Simulation summary

AuAg6 (R-3) by DFT (PBEsol) → volume 16.7 Å³/atom
MgZnCl4 (C2/m), sheet, 1 layer by PBE+D3(BJ) → mean electron effective mass 0.48 m_e
(110) RuNiAl2 surface (P4/mmm), 8.4 Å thick by r2SCAN meta-GGA → work function 4.84 eV
InGaAl2N4 (P-42m), neutral Al antisite on the In site, 32-atom cell, chemical potentials of the pure elements by r2SCAN meta-GGA → formation energy -3.30 eV
Ga2AlN3 (Cmc21), neutral Al antisite on the Ga site (site 2 of 2), calculated in a cell of 24 atoms by DFT-LDA → computed widest gap near the Fermi level 2.880 eV, computed gap between filled and empty levels 2.880 eV; vs measured: Ga2AlN3 (alloy, P63mc): band gap = 4.09 eV (film, photoluminescence peak)
WMoSTe3 (P3m1), Nb atom occupying a Mo lattice site, substituted fraction x = 1/4 by DFT-LDA (remark: doubtful: it includes the strain energy of another functional's geometry) → substitution energy -0.91 eV
GaPO4 (I-4), (100) surface, 7.4 Å film by DFT (PBEsol) → surface energy 0.92 J/m2
Al4As3P (P-43m) by PET-OMAD-S+D3(BJ) (machine-learned potential) → shear modulus (Hill average) 37.21 GPa, Young's modulus (Hill average) 96.16 GPa, highest zone-centre vibration of the computed cell 406.8 cm⁻¹, energy of mixing from AlAs and AlP in the F-43m structure 3.191 meV/atom, Poisson's ratio (Hill average) 0.292, Vickers hardness (empirical estimate) 5.619 GPa
ZrTi3O8 (C222), Ta atom occupying a Ti lattice site (site 1 of 2), substituted fraction x = 1/9 by MACE-MPA-0 (machine-learned potential) → substitution energy 0.26 eV
δ-WN (P-6m2), neutral N vacancy, 36-atom cell by DFT (PBEsol) → density of states within about 0.4 eV of the Fermi level 0.457 states/eV per atom
(110) B2 TiZn surface, 8.8 Å thick by DFT (PBE) (remark: doubtful: it includes the strain energy of another functional's geometry) → surface energy 2.14 J/m2
wurtzite cadmium selenide (P63mc) by DFT (PBEsol) → elastic constant C44 12.88 GPa, Poisson's ratio (Hill average) 0.368, longitudinal speed of sound in a polycrystal 3.566 km/s, transverse speed of sound in a polycrystal 1.627 km/s, elastic Debye temperature 179.5 K; vs measured: C44 = 13.4 GPa, Poisson's ratio = 0.37, longitudinal speed of sound = 3.68 km/s (polycrystal, 295 K, ultrasonic pulse-echo), transverse speed of sound = 1.59 km/s, Debye temperature = 181.7 K (at 0 K)
(010) Al2GeSiO7 surface (Cm), 11.8 Å thick by DFT (PBEsol) → surface energy 1.75 J/m2
WIrO4 (Cmmm) by DFT (PBE) → volume 11.3 Å³/atom
(010) GeSiO4 surface (Cmmm), 9.2 Å thick by DFT (PBEsol) → surface energy 1.26 J/m2
CeRu2Si2 (I4/mmm) by PET-OMat-S (machine-learned potential) → volume 17.1 Å³/atom; vs measured: volume = 17.15 Å³/atom (diffraction)
CdMgZnO3 (Cm) by RPBE (remark: doubtful) → hole mass (harmonic mean over directions) 0.807 m_e
nickel disilicide, (111) thin film, roughly 9 Å in thickness, outermost Si sites occupied by V by DFT (PBE) → work function 3.92 eV
Hf4TiS10 (P-1) by PBE+D3(BJ) → computed widest gap near the Fermi level 0.398 eV, computed gap between filled and empty levels 0.398 eV
(010) SnPb2SiCGe3 surface (Amm2), 20.7 Å thick by DFT (PBE) → work function 4.41 eV
Pb4S2SeTe (R3m), neutral S antisite on the Se site, biaxially strained by -2% in the (0001) plane, cell of 32 atoms by B3LYP → computed widest gap near the Fermi level 1.174 eV, computed gap between filled and empty levels 1.174 eV
NbWS4 (C2/m), 2D sheet, 2L by DFT-LDA → work function 6.11 eV
(001) CoCuTe4 surface (P21/c), 9.5 Å thick by vdW-DF → density of states within about 0.2 eV of the Fermi level 0.659 states/eV per atom
(100) RuNiSi4 surface (C2/m), 18.8 Å thick by MACE-MPA-0 (machine-learned potential) → surface energy 1.22 J/m2
Ga4Te2SeS, 2D sheet by PBE+D3 (remark: doubtful) → ionization energy 5.50 eV
MgPb, (100) thin film, about 11 Å thick, orientation given in the ordered crystal's axes, with lithium in place of the outermost magnesium by DFT (PBEsol) → mean distance to the nearest neighbour 3.047 Å, height between the outermost atoms 7.821 Å, distance from a replaced site to the nearest atom of the rest of the film 3.029 Å
Sn3Si5 (Cmm2), neutral Sn-site vacancy (next to 3 Si and 1 Sn), Si-rich limit, 32-atom supercell by PET-OMat-S (machine-learned potential) → formation energy 2.24 eV
Ti6CN5 (C2/m), (010) surface, 13.6 Å film by DFT (PBE) → work function 3.03 eV
(010) La2NiSnO6 surface (P21/c), 11.6 Å thick by DFT (PBE) → largest spin moment on one atom 1.538 μB
YLuTa2O8 (P2) by DFT (PBE) → mean electron effective mass 2.63 m_e
(100) BaClBr surface (P4/nmm), 4.9 Å thick by DFT (PBE) → electron affinity 2.19 eV
NbSiC2 (P3m1), P atom occupying a C lattice site (next to 4 Si), substituted fraction x = 1/16 by MACE-MPA-0 (machine-learned potential) → substitution energy 0.58 eV